{"compound": "HfF4(100) with one added HfF4 unit", "system": "reaction Hf* + 4 F* + 3 CH4(g) → HfF(CH3)3(g) + 3 HF(g) at the added Hf atom (originally bonded to 6 F), 1.52 nm² cell", "method": "ωB97M-V//r²SCAN+rVV10", "remark": "r2SCAN+rVV10 missed its lab check on which materials etch", "overall reaction energy per atom removed [eV]": 9.19}
{"compound": "W(CO)₆/amorphous InGaZnO₄ adsorption system with a bare substrate", "system": "intact molecule, surface coverage 0.86 nm^-2", "method": "RPBE-D3//r²SCAN+rVV10", "remark": "not checked against measurements; one small patch, and a learned potential made the glass; a bond of the surface opens", "adsorption energy (negative if bound) [eV]": -0.64}
{"compound": "a shorted capacitor of tetragonal (P4mm) PbTiO3 (001) between SrO-ended SrRuO3(001) electrodes", "system": "17 cation planes thick, ending in TiO2, cubic perovskite SrRuO3 strained to fit the film, abrupt single-domain model, with Zr in place of all the outermost cations at its top interface, polarized away from the top interface", "method": "LDA on r²SCAN+rVV10 geometries", "remark": "the same calculation in HSE06 missed its lab check; sensitive to spin; carriers spilled into the film in r2SCAN+rVV10, so barriers and fields reflect a pinned band edge, not the interface", "electron barrier (interface that the polarization points away from) [eV]": 0.69, "electron barrier (interface that the polarization points toward) [eV]": -0.33, "hole barrier (interface that the polarization points away from) [eV]": 0.88, "hole barrier (interface that the polarization points toward) [eV]": 1.91}
{"compound": "palladium monosilicide (PdSi)", "space_group": "Pnma, No. 62", "system": "silicon vacancy (V_Si)", "method": "RPBE + dilute-defect thermodynamics", "remark": "not checked against measurements", "effective formation energy at low temperature (stoichiometric crystal) [eV]": 0.75}
{"compound": "antipolar Pbca phase of ZrO₂ with Ca and Ta substituted on 3.12% and 6.25% of the cation sites, respectively", "system": "unstressed, disorder represented by a single Zr₂₉Ta₂CaO₆₄ quasirandom cell", "method": "r²SCAN+rVV10", "effective coordination number of O": 3.4, "mean bond length of O [Å]": 2.140}
{"compound": "direct CO dissociation (CO* → C* + O*) on O-covered Ru(10-15) with 14.8 O adatoms per nm² before reaction", "system": "lateral cell area: 1.35 nm²", "method": "r²SCAN+rVV10//rev-vdW-DF2", "remark": "not checked against measurements; the surface itself rearranges; the layer rearranges into a higher form than its reference, and a lower one may exist; the search may have missed a lower arrangement of the layer", "reaction energy (each species adsorbed separately) [eV]": 2.58}
{"compound": "a-In–Ga–Zn–O with cation ratio In:Ga:Zn = 2:1:1", "system": "Ga atom (bonded to 4 O; to 5 O without the defect; 3.24 Å from the defect) at interstitial H (charge -1; as H on metal; nearest metals In at 1.8 Å, Zn at 1.9 Å, Zn at 1.9 Å, Zn at 2.3 Å and Ga at 3.2 Å)", "method": "HSE06 on r²SCAN geometries", "remark": "such values missed their lab check; a learned potential made the glass; usually not the lowest form at this charge", "quadrupole coupling C_Q of ⁷¹Ga [MHz]": 15.6}
{"compound": "hydroxylated monoclinic HfO2(-111), with 2.3 terminal OH and 2.3 bridging OH per nm²", "system": "C atom (in C9H17HfN2O3; bonded to H, 2 C and Hf; C-C 1.38 to 1.42 Å, C-Hf 2.52 Å) of the adsorbed product of the step O-Hf(C5H5)(NMe2)2* + O3 → O-Hf(NMe2)2(C5H5O3)* (earlier: HfCp(NMe2)3 binds at O-H and loses NMe2 as HNMe2), coverage 0.76 per nm²", "method": "r²SCAN on r²SCAN+rVV10 geometries", "remark": "the product may have lower forms", "Bader charge of C (ground state) [e]": -0.28, "Bader charge of C (with the core hole, counting its charge) [e]": -1.26, "adsorbate's gain of Bader electrons with the core hole (which overstates the charge transfer)": 0.19}
{"compound": "LN (LiNbO₃)", "space_group": "R3c, No. 161", "system": "LiNbO₃-type, uniaxial tension along [10-11], other stress components relaxed", "method": "r2SCAN", "remark": "past the first instability in r2SCAN", "volume change (at 9.4% tensile strain) [%]": 6.4}
{"compound": "CuAu-ordered GaAlAs₂", "system": "substitutional antimony on the gallium site (Sb_Ga), alloy with ordered site occupancies", "method": "r²SCAN with HSE06 band edges", "transition level above valence band (+2/+1) [eV]": 0.72, "transition level below conduction band (+2/+1) [eV]": 1.12, "transition level above valence band (+1/0) [eV]": 1.16, "transition level below conduction band (+1/0) [eV]": 0.69}
{"compound": "Br⁻ + AlFBr⁺ ion-pair channel of gas-phase AlFBr₂ under electron impact", "method": "B2GP-PLYP-D3(BJ)//ωB97X-D3(BJ)", "remark": "not checked against measurements", "thermochemical threshold energy at 0 K [eV]": 8.96}
{"compound": "Si vacancy near the interface of HfO2/SiO2 on Si0.75Ge0.25(001) strained to Si", "system": "7.3 Å into the Si0.75Ge0.25 from interface 1, the upper (001) face of Si0.75Ge0.25 against SiO2, at a site bonded to 2 Ge + 2 Si", "method": "HSE06", "remark": "one site in one model; a metastable level; not converged with the cell's size; this method missed its lab check", "transition level above valence band of Si0.75Ge0.25 (-1/-2) [eV]": 0.72, "transition level below conduction band of Si0.75Ge0.25 (-1/-2) [eV]": 0.19, "transition level above valence band of amorphous SiO2 (-1/-2) [eV]": 4.96, "transition level below conduction band of amorphous SiO2 (-1/-2) [eV]": 2.51, "transition level above valence band of amorphous HfO2 (-1/-2) [eV]": 4.20, "transition level below conduction band of amorphous HfO2 (-1/-2) [eV]": 1.35}
{"compound": "an adlayer of CHC on Ir(111)", "system": "1.03 nm² cell", "method": "r²SCAN+rVV10//rev-vdW-DF2", "remark": "the surface itself rearranges; at best metastable in rev-vdW-DF2; lies above a mixture of thinner and denser layers in rev-vdW-DF2", "mean formation energy per adsorbate (7.8 per nm², against CH4(g) and H2(g)) [eV]": 3.55}
{"compound": "gaseous VI3", "method": "ωB97M-V//PBE0-D3(BJ)", "ground-state spin multiplicity": 3}
{"compound": "C14 WBe₂", "system": "r2SCAN-relaxed structure", "method": "r²SCAN + SOC + Boltzmann transport with a constant relaxation time", "remark": "the same calculation in r2SCAN missed its lab check on Hall coefficients for a constant mean free path; the mean Hall coefficient's sign depends on the scattering that is assumed", "ordinary weak-field Hall coefficient at 295 K (negative if electron-like) (field along a) [×10⁻¹⁰ m³/C]": -3.50, "ordinary weak-field Hall coefficient at 295 K (negative if electron-like) (field along c) [×10⁻¹⁰ m³/C]": -2.17, "ordinary weak-field Hall coefficient at 295 K (negative if electron-like) (averaged over directions) [×10⁻¹⁰ m³/C]": -3.06}
{"compound": "an interstitial N2 molecule in amorphous In-Ga-Zn oxide (In:Ga:Zn = 2:2:1)", "system": "charge 0, as an N2 molecule, with N bonded to no metal, and N bonded to no metal", "method": "r2SCAN", "remark": "a learned potential made the glass", "N-N bond length [Å]": 1.097, "highest harmonic wavenumber of the defect's atoms, with the host held [cm-1]": 2362, "mean Bader charge of that N [e]": -0.04}
{"compound": "a single Mo adatom on bare β-Mo2N(001)", "system": "unreacted with the surface", "method": "PBEsol", "remark": "the same calculation in r2SCAN+rVV10 missed its lab check", "binding energy against the free atom (positive if bound) [eV]": 4.87}
{"compound": "carbon-doped oxide (SiCOH) with one CH3 for every three Si (amorphous Si₃₀C₁₀O₅₅H₃₀ model)", "system": "reaction Si-CH3 + HCl → Si-Cl + CH4 of one molecule with one Si-CH3 bond, attack at the Si of one SiO3C1 unit, 1.84 Å bond picked for low final-state energy, leaving C attached to 3 H and 1 Si at 111°, 111° and 111° to this bond", "method": "r²SCAN+rVV10", "remark": "not checked against measurements; the glass is a bond-switching model", "energy of the molecule beside the bond before it reacts (relative to the free gas and the empty glass) [eV]": -0.40}
{"compound": "interstitial H near the Al₂O₃/Al₀.₂₅Ga₀.₇₅N(0001) interface", "system": "5.0 Å into the Al0.25Ga0.75N from interface 2, the N face, (000-1), of Al0.25Ga0.75N against Al2O3, bonded to 1 Ga + 1 N at charge +1, bonded to 1 Al + 2 Ga at charge -1", "method": "HSE06", "remark": "one site in one model; a metastable level; this method missed its lab check", "transition level above valence band of Al0.25Ga0.75N (0/-1) [eV]": 2.05, "transition level below conduction band of Al0.25Ga0.75N (0/-1) [eV]": 1.66, "transition level above valence band of amorphous Al2O3 (0/-1) [eV]": 3.10, "transition level below conduction band of amorphous Al2O3 (0/-1) [eV]": 2.34}
{"compound": "diniobium nitride (Nb₂N)", "space_group": "P-31m, No. 162", "method": "r2SCAN", "formation energy [eV per atom]": -1.05, "measured": "formation enthalpy = -255.6 kJ/mol (298.15 K, combustion bomb calorimetry)"}
{"compound": "clean (110) surface of Nb", "system": "reaction SiMe3(NMe2) → SiMe3* + NMe2* (dissociative adsorption), lateral cell area of 1.23 nm²", "method": "r²SCAN+rVV10", "zero-point correction to the adsorption energy before reaction [eV]": -0.02, "zero-point correction to the reaction energy (from the separated reactants to the product) [eV]": -0.07}
{"compound": "a single Rh adatom at an A step (with a square microfacet), with Zn in every second site of its edge, of Rh(111)", "method": "RPBE", "remark": "the same calculation in r2SCAN+rVV10 missed its lab check on barriers; the added element's arrangement is assumed", "hopping barrier on the upper terrace [eV]": 0.133, "hopping barrier along the step's foot [eV]": 0.754, "barrier for descending the step by a hop, from its upper edge [eV]": 0.833, "Ehrlich-Schwoebel barrier by a hop (descent saddle less terrace saddle) [eV]": 0.664, "barrier for descending the step by exchange, from its upper edge [eV]": 0.220, "Ehrlich-Schwoebel barrier by exchange (descent saddle less terrace saddle) [eV]": 0.051}
{"compound": "Sc-substituted Pbca ZrO₂ (antipolar orthorhombic), Sc/(all cations) = 18.8%, compensating O vacancy site fraction = 4.69%", "system": "unstressed, disorder represented by a single Zr₂₆Sc₆O₆₁ quasirandom cell", "method": "r²SCAN+rVV10", "volume per cation site [Å³]": 33.37}
{"compound": "post-reactive complex in the gas-phase abstraction reaction of TiCl₄ with SiCl₃ to give TiCl₃ and SiCl₄", "system": "calculated as a doublet", "method": "ωB97M-V//ωB97X-D3(BJ)", "remark": "not checked against measurements", "enthalpy at 298 K relative to the separated reactants [kJ/mol]": -140.7}